Computed values

- Ba4La2AlInO2 in I4/mmm: HSE06 calculated band gap 0.00 eV
- IrRhZnAl in F-43m, -2.4% biaxial strain in the (110) plane, other dimensions held: PBEsol calculated band gap 0.00 eV
- VMoGe4 in Cmmm: HSE06 calculated band gap 0.00 eV
- Sc2MoAl3 in R-3m: HSE06 calculated band gap 0.00 eV
- Hf2CuNi3Al2 in P-4m2: HSE06 calculated band gap 0.00 eV
- r-boron nitride in R3m: sX-LDA calculated band gap 5.01 eV; vs lab value: optical gap = 5.95 eV (3-layer polytype, 8 K, micro-photoluminescence)
- Sr2BN2I in R-3m: r²SCAN calculated band gap 2.85 eV
- Ca3Ti2O7 in I4/mmm: r²SCAN calculated band gap 2.30 eV; vs lab value: Ca3Ti2O7 (Cmc21): band gap = 3.94 eV (single crystal, 300 K, optical absorption)
- Fr2Tl3InCl6 in Amm2: r²SCAN (remark: doubtful: the cells may differ in a second way, such as a distortion that only some of them made, so their differences needn't come from the stated change) calculated band gap 2.92 eV
- K2TlTaSe4 in I-42m, -2.4% biaxial strain in the (001) plane: ωB97X calculated band gap 7.34 eV
- Ba3SrAg4Se6 in Cm, -1.5% biaxial strain in the (100) plane: PBEsol calculated band gap 0.99 eV
- ZrCuSi2 in P4/nmm: MS-B86bl calculated band gap 0.00 eV
- Na2CdSnTe4 in I-4, on the lattice of Na2ZnSnTe4: PBEsol calculated band gap 1.10 eV
- BeZnSe2 in P3m1: HSE06 calculated band gap 3.38 eV
- α-CdSO4 in Pmn21, at 2 GPa: SCAN+rVV10 calculated band gap 4.05 eV
- Li2TlAlSe4 in I-4, -3% biaxial strain in the (001) plane: WC calculated band gap 1.37 eV